DFT results

Calculations on HfIrAg [Cmcm] (on the lattice of HfIrCu) with PBEsol yield a bulk modulus B of 273 GPa.
With PBEsol, we obtain for monoclinic Rh₁₀TiGe₅ [Pm, monoclinic] a mean density of states in a window of roughly ±0.4 eV centred on E_F of 0.513 states/eV per atom.
Calculations on monoclinic C₄H₄I₂HgN₂ [C2/c, monoclinic] with r²SCAN+D3(BJ) yield a cell volume per atom of 17 Å³ per atom.
With BEEF-vdW, we obtain for monoclinic MnPtS₄ [C2/m, monoclinic] a net magnetic moment μ of 0.5 Bohr magnetons per atom.
Calculations on trigonal ordered Zr₀.₅Ti₀.₅NiAuAl [P3m1, trigonal] with PET-OMat-S (machine-learned potential) yield a lowest Γ-point phonon frequency excluding acoustic modes (imaginary reported as negative) of 75.98 cm-1.
Calculations on monoclinic Zr₂HfS₄Se₂ [Cm, monoclinic] with HSE06+D3(BJ) yield a theoretical bandgap energy of 1.5 eV.
With HLE17, we obtain for trigonal HgMg₂S₃ [P3m1, trigonal] a theoretical minimum vertical band gap of 1.970 eV.
With LDA, we obtain for K3AlF6 [I4/m] (remark: doubtful: it includes the strain energy of another functional's geometry) an E_f of -3.4 eV per atom. When K3AlF6 (tetragonal, I41/a) is measured, the formation enthalpy is -3326.3 kJ/mol (298 K).
Calculations on triclinic C₁₄H₁₆Cl₂N₂O₆ [P1̄, triclinic] with r²SCAN+D4 yield a cell volume per atom of 10 Å³ per atom. In the lab, C14H16Cl2N2O6 (P-1) shows a volume of 9.91 Å³/atom (180 K, diffraction).
Calculations on orthorhombic Cs₂PdO₂ [Immm, orthorhombic] (in the Rb₂PdO₂ lattice) with r2SCAN yield a bulk modulus B of 103 GPa.
With HSE06, we obtain for tetragonal Na₅CuO₂Te [P4/mmm, tetragonal] a theoretical minimum vertical band gap of 2.916 eV and a directionally averaged hole effective mass (harmonic mean) of 0.841 m_e.
With vdW-DF-C09, we obtain for tetragonal Sr₂Pt₃LiAs₄ [P4̄m2, tetragonal] (remark: doubtful: it includes the strain energy of another functional's geometry) an E_f of -0.8 eV per atom.